First-principles data

Formula & Space group & Case & Functional & Result & experimental value \\
\hline
SnLi$_2$O$_3$ & Cmc2$_1$, orthorhombic & (100) slab, 15.1 Å thin film & r²SCAN+rVV10 & calculated smallest direct gap 2.749 eV & - \\
LuLiF$_4$ & I4$_1$/a, tetragonal & (001) slab, 10.5 Å thin film & r2SCAN & calculated smallest direct gap 7.348 eV & bulk LuLiF4 (scheelite, I41/a): band gap = 11.0 eV \\
LiBiF4 & I41/a & (101) surface, 9.6 Å film & SCAN+rVV10 & calculated smallest direct gap 5.419 eV & - \\
BiAsS$_3$ & Pnma, orthorhombic & (010) slab, 5.7 Å thin film & HISS & calculated smallest direct gap 2.007 eV & - \\
AlGa$_2$BAs$_4$ & R3m, rhombohedral & - & sX-LDA & calculated smallest direct gap 0.508 eV & - \\
laurionite-type SrHOI & - & (010) slab, 8.4 Å thin film & HSE12+SOC & calculated smallest direct gap 4.623 eV & - \\
Zn$_4$O$_3$S & I$\bar{4}$2m, tetragonal & - & HSE06 & calculated smallest direct gap 2.335 eV & - \\
MgRbSb & P4/nmm, tetragonal & (100) slab, 12.1 Å thin film & LDA & calculated smallest direct gap 0.865 eV & - \\
LuO2 & C2/m & (010) surface, 5.3 Å film & HSE06 & calculated smallest direct gap 3.365 eV & - \\
NaCaP & F-43m & (110) surface, 14.2 Å film & HSE06 & calculated smallest direct gap 2.229 eV & - \\
Na$_{3}$ScBr$_{6}$(0001) surface & P$\bar{3}$1c & 12.9 Å film & HSE12 & calculated smallest direct gap 5.431 eV & - \\
CuAgCs$_2$Br$_6$ & I4/mmm, tetragonal & (100) slab, 11.1 Å thin film & HSE06 & calculated smallest direct gap 1.043 eV & - \\
AsS2 & C2 & sheet, 1 layer & HISS & calculated smallest direct gap 3.962 eV; hole mass (harmonic mean over directions) 0.622 m_e & - \\
SrCF & C2/m, monoclinic & (010) slab, 10.2 Å thin film & HSEsol & calculated smallest direct gap 4.576 eV & - \\
Ti3Pt2NiSi3 & Imm2 & (100) surface, 8.1 Å film & HSE06 & calculated smallest direct gap 0.247 eV & - \\
SiSbTe3 & R-3 & sheet, 4 layers & r²SCAN+rVV10 & calculated smallest direct gap 0.882 eV & bulk SiSbTe3 (R-3): band gap = 0.6 eV (powder, optical absorption edge) \\
Ga$_5$InSe$_2$S$_4$ & Cm, monoclinic & 2D sheet, layer count 2 & HSE06+D3 & calculated smallest direct gap 2.569 eV & - \\
Y$_2$MgF$_8$ & C2/m, monoclinic & (110) slab, 11.0 Å thin film & vdW-DF-cx & calculated smallest direct gap 6.686 eV & - \\
SnP$_2$O$_6$F$_2$ & P$\bar{3}$, trigonal & - & HLE17 & calculated smallest direct gap 5.251 eV & - \\
Mo$_2$W$_3$S$_7$Se$_3$ & Cm, monoclinic & 2D sheet, 1 ML & rVV10 & calculated smallest direct gap 1.608 eV & - \\
PdTeI & P4$_2$/mmc, tetragonal & (001) slab, 11.2 Å thin film & HSE06 & calculated smallest direct gap 0.544 eV & - \\
BSe & Fmm2, orthorhombic & 2D sheet, layer count 4 & HSE06+D3 & calculated smallest direct gap 3.816 eV & - \\
In$_6$P$_5$As & C2, monoclinic & (100) slab, 6.3 Å thin film & LDA & calculated smallest direct gap 0.535 eV & - \\
GaAl$_4$P$_3$As$_2$ & Cm, monoclinic & - & HISS+SOC & calculated smallest direct gap 2.186 eV & - \\